DFT results

HSE06+D3 run on KZnInAs2 (space group Pnma) finished: net moment = 0.00 μB/atom
DFT-r2SCAN run on orthorhombic inverse perovskite Ca3SiO (space group #62), (001) surface finished: surface energy = 0.84 J/m2
DFT-r2SCAN run on Zr2CoCuGe2 (space group #122) finished: calculated band gap = 0.60 eV
Boltzmann equation in PET-MAD, on a structure that the potential relaxed and DFT didn't run on Al2TeO6 (space group #136), temperature: 300 finished: share of the lattice thermal conductivity that is tunnelling between modes at 300 K by the Boltzmann equation in a learned potential = 1.43 %, share of the heat-carrying phonons' scattering that is by four-phonon collisions at 300 K by the Boltzmann equation in a learned potential = 2.0 %, free path beyond which half of the heat is carried at 300 K by the Boltzmann equation in a learned potential = 84.9 nm, lattice thermal conductivity along a at 300 K by the Boltzmann equation in a learned potential = 28.63 W/(m K), lattice thermal conductivity along b at 300 K by the Boltzmann equation in a learned potential = 28.63 W/(m K), lattice thermal conductivity along c at 300 K by the Boltzmann equation in a learned potential = 35.26 W/(m K)
r²SCANh, of the electrons alone, at long wavelengths run on BiSbB6O12 (space group #3) finished: birefringence = 0.170, refractive index = 1.787
DFT-r2SCAN run on SrHg3Ti4O12 (space group #12) finished: density = 6.45 g/cm³, energy above competing phases = 71 meV/atom, cohesive energy = 5.21 eV/atom
DFT-HSE06 run on LuCo4Sn3Sb9 (space group #146) finished: calculated least direct gap = 0.43 eV
DFT-HSE06 run on Al4Si3O12 (space group #220) finished: calculated least direct gap = 5.74 eV, density = 1.52 g/cm³, energy above competing phases = 314 meV/atom
DFT-HSE06 run on Ra2Pb (space group Pnma) finished: volume = 50.2 Å³/atom
r²SCAN+rVV10 run on HfTi5Te2 (space group P-4m2) (remark: the magnetic order is undecided) finished: largest atomic moment = 0.39 μB, magnetisation = 0.00 T, size of the spin polarisation at Fermi level = 0.00 %, lead of parallel spins over the best other order = -2 meV per magnetic atom
PBEsol, for the best-conducting or the mean polarisation run on Ca5Sm2Rh (space group #166), wavelength: 633, thickness: 10 finished: energy of the lowest plasmon for the best-conducting or the mean polarisation = 9.48 eV
DFT-r2SCAN run on YOF (space group Pbca), temperature: 300 finished: lattice thermal conductivity in its best direction at 300 K by the Boltzmann equation in r2SCAN = 6.73 W/(m K), mean lattice thermal conductivity with one isotope of each element at 300 K by the Boltzmann equation in r2SCAN = 5.62 W/(m K), share of the heat-carrying phonons' scattering that is by four-phonon collisions at 300 K by the Boltzmann equation in r2SCAN = 5.4 %, free path beyond which half of the heat is carried at 300 K by the Boltzmann equation in r2SCAN = 19.8 nm, lattice thermal conductivity along a at 300 K by the Boltzmann equation in r2SCAN = 4.10 W/(m K), lattice thermal conductivity along b at 300 K by the Boltzmann equation in r2SCAN = 6.00 W/(m K)
DFT-r2SCAN run on LBO (lithium triborate) (space group #33) finished: volume = 8.9 Å³/atom; vs lab value: volume = 9.11 Å³/atom (198 K, diffraction)
r²SCAN+rVV10 run on CuAl3O2N2 (space group #164) finished: density = 4.71 g/cm³, energy above competing phases = 174 meV/atom, cohesive energy = 5.76 eV/atom
DFT-HSE06 run on In2Ga2GeSiAs4 (space group Imm2) finished: calculated least direct gap = 0.93 eV
DFT-r2SCAN run on Pb3MgS4 (space group #217) (remark: without LO-TO splitting) finished: top optical phonon = 258 cm-1